DFT results

According to GFN1-xTB (tight binding), Zr$_2$SnPtS$_8$ [C2/c, monoclinic] has a mean atomic volume of 20 Å3/atom.

At the r2SCAN+SOC level, ordered Ga$_{0.625}$Sc$_{0.375}$N [P3m1, trigonal] shows a mean atomic volume of 13 Å3/atom.

According to SCAN, In$_2$GaSb$_3$ [I$\bar{4}$m2, tetragonal] has a mean atomic volume of 33 Å3/atom.

According to SevenNet-l3i5 (machine-learned potential), rock salt stannous sulfide [Fm$\bar{3}$m, cubic] (biaxial ε$_∥$ = +2%, (001) plane) has a mean atomic volume of 26 Å3/atom. Experiment gives unstrained SnS (Fm-3m) a volume of 24.39 Å³/atom (diffraction).

At the DFT-LDA level, TiNbO4 [I-4m2] shows a mean atomic volume of 12 Å3/atom.

According to revPBE, chalcopyrite zinc tin diarsenide (at 1.5 GPa) has a mean atomic volume of 27 Å3/atom. Experimentally, ZnSnAs2 (I-42d) at ambient pressure has a volume of 25.04 Å³/atom (diffraction).

According to PET-OMat-S (machine-learned potential), tetragonal strontium titanium trioxide (+2% strain applied along the [001] axis) has a mean atomic volume of 12 Å3/atom. Experiment gives unstrained SrTiO3 (I4/mcm) a volume of 11.84 Å³/atom (diffraction).

According to LAK, La$_2$Mn$_2$I [P$\bar{6}$m2, hexagonal] has a mean atomic volume of 28 Å3/atom.

According to MACE-MPA-0 (machine-learned potential), ScYAl$_2$N$_4$ [Pm, monoclinic] has a mean atomic volume of 13 Å3/atom.

According to MACE-MPA-0+D3(BJ) (machine-learned potential), ordered Si$_{0.5}$Sn$_{0.5}$ [Imm2, orthorhombic] has a mean atomic volume of 27 Å3/atom.

At the SCAN level, PtNiGe$_2$ [P2$_1$/m, monoclinic] (biaxial ε$_∥$ = -1%, (001) plane) shows a mean atomic volume of 14 Å3/atom.

According to DFT (PBEsol), Ge7Si [Amm2] has a mean atomic volume of 23 Å3/atom.

At the DFT (PBE) level, YAl$_3$N$_4$ [Cm, monoclinic] shows a mean atomic volume of 12 Å3/atom.

At the r2SCAN meta-GGA level, LiPdGa$_2$ [Fm$\bar{3}$m, cubic] (biaxial ε$_∥$ = +2.4%, (001) plane) shows a mean atomic volume of 14 Å3/atom. Measurements on unstrained LiPdGa2 (Fm-3m) find a volume of 13.87 Å³/atom (diffraction).

According to rev-vdW-DF2, manganese thiophosphate (MnPS$_3$) [C2/m, monoclinic] (biaxial ε$_∥$ = +1.5%, (001) plane) has a mean atomic volume of 20 Å3/atom.

At the SevenNet-0 (machine-learned potential) level, CoNiGeSi [Pmn2$_1$, orthorhombic] (+1.2% strain applied along the [010] axis) shows a mean atomic volume of 13 Å3/atom.